| compound | space group | system | functional | remark | result | measured |
|---|---|---|---|---|---|---|
| O3-NaCoO2 | R-3m | - | LDA (VWN) | - | calculated E_g (direct) 0.815 eV | - |
| TiAlRu2 | P4/mmm, tetragonal | - | DFT (PBE) | - | formation energy per atom -0.73 eV/atom | - |
| alpha-cristobalite germanium dioxide | P41212, tetragonal | - | DFT (PBE) | - | bulk modulus K 21 GPa | GeO2 (tetragonal, P42/mnm): bulk modulus = 259 GPa |
| K2HCl | P4/mmm, tetragonal | - | DFT (PBEsol) | - | bulk modulus K 18 GPa | - |
| ZnPt | P-6m2, hexagonal | at the lattice parameters of LiPt | r2SCAN meta-GGA | doubtful | room-temperature resistivity 5.3 micro-ohm cm | - |
| pyrite FeS2 | Pa-3 | at 10 GPa | DFT (PBEsol) | - | lattice constant a 5.242 Å; theoretical density 5.531 g/cm^3; average nearest-neighbour interatomic distance 2.159 Å; minimum first-shell coordination distance d_min of Fe 2.185 Å; longest Fe–neighbour distance in the first coordination sphere 2.185 Å; ΔV/V -4.757 % | FeS2 (Pa-3) at ambient pressure: density = 5 g/cm³ (298 K); FeS2 (pyrite, Pa-3) at ambient pressure: a = 5.41 Å |
| CaAl2Se4 | I-4, tetragonal | - | PET-OMAD-S (machine-learned potential) | - | atomic volume 25.3 Å^3/atom | - |
| CoAl3 | P4/mmm, tetragonal | - | rSCAN | - | density of states N(E) averaged over approximately E_F ± 0.2 eV 0.398 states/eV per atom; average v_F 6.257 10⁵ m/s | - |
| ordered YSc0.5Ga0.5N2 | R-3m, rhombohedral | - | DFT (PBEsol) | - | hole effective mass (harmonic mean over directions) 0.554 m_0; modulus of rigidity (Hill average) 85.94 GPa; E_VRH 223.5 GPa; C11 332.8 GPa; C12 132.3 GPa | - |
| Rb2HgO2 | I4/mmm | - | PBE0@PBE | - | calculated E_g (direct) 4.450 eV | - |
| LiPdGa2 | Fm-3m, cubic | - | DFT (PBEsol) | - | C44 70.72 GPa; isotropic Poisson ratio (VRH) 0.349 | - |
| HfSiC2 | P3m1, trigonal | +1.6% isotropic strain within the (0001) plane | DFT (PBEsol) | doubtful | hole effective mass (harmonic mean over directions) 0.972 m_0 | - |
| KTaO3 | Pm-3m | +2.4% biaxial strain in the (001) plane, other dimensions held | r2SCAN meta-GGA | - | calculated E_g (direct) 3.084 eV | unstrained KTaO3 (Pm-3m): smallest direct gap = 4.35 eV (single crystal, spectroscopic ellipsometry) |
| TaW | P4/nmm, tetragonal | (4,4) superlattice | r2SCAN meta-GGA | - | density of states N(E) averaged over approximately E_F ± 0.4 eV 0.645 states/eV per atom | - |
| B2 SrCd | - | - | RPBE | doubtful: the differences between the cells may be largely numerical noise or rounding | polarization-averaged intraband plasma energy 4.935 eV; ρ_0λ averaged over transport directions 15.06 10⁻¹⁶ Ω m² | - |
| L12 scandium trialuminide | Pm-3m, cubic | - | revPBE | - | density of states N(E) averaged over approximately E_F ± 0.2 eV 0.312 states/eV per atom | - |
| rocksalt scandium antimonide | - | -1% isotropic strain within the (110) plane | DFT (PBE) | - | calculated energy band gap 0.00 eV | - |
| ordered Sc0.5In0.5N | P3m1, trigonal | (0001) in-plane biaxial strain of -3%, no out-of-plane cell relaxation | PET-MAD-S 1.6 (machine-learned potential) | - | strain-induced change in total energy 30.20 meV/atom; half-trace of the in-plane stress tensor (compression negative) -11.45 GPa | - |
| dolomite CaMgC2O6 | R-3, rhombohedral | at 6 gigapascals | DFT (PBEsol) | without LO-TO splitting | top zone-centre optical mode 1473 cm^-1 | CaMgC2O6 (R-3) at ambient pressure: highest zone-centre phonon = 1441 cm⁻¹ (295 K, Raman) |
| body-centered cubic tantalum | - | at 3 gigapascals | DFT (PBEsol) | - | room-temperature resistivity 11.8 micro-ohm cm | Ta (bcc, Im-3m) at ambient pressure: resistivity = 12.45 μΩ cm (298 K) |
| CrB-type CaSi | Cmcm | - | DFT (PBEsol) | - | room-temperature resistivity 32.1 micro-ohm cm | resistivity = 61.8 μΩ cm (CrB type, 300 K, four-point van der Pauw) |
| SrMg2N2 | P-3m1, trigonal | - | DFT (PBEsol) | - | calculated energy band gap 1.81 eV | - |
| B1 zirconium nitride | - | at 4 gigapascals | DFT (PBEsol) | - | room-temperature resistivity 10.6 micro-ohm cm | ZrN (cubic (A1), Fm-3m) at ambient pressure: resistivity = 13.6 μΩ cm |
| Ba | Im-3m | at 4.5 GPa | revTPSS | - | density of states N(E) averaged over approximately E_F ± 0.2 eV 1.289 states/eV per atom; average v_F 4.346 10⁵ m/s | - |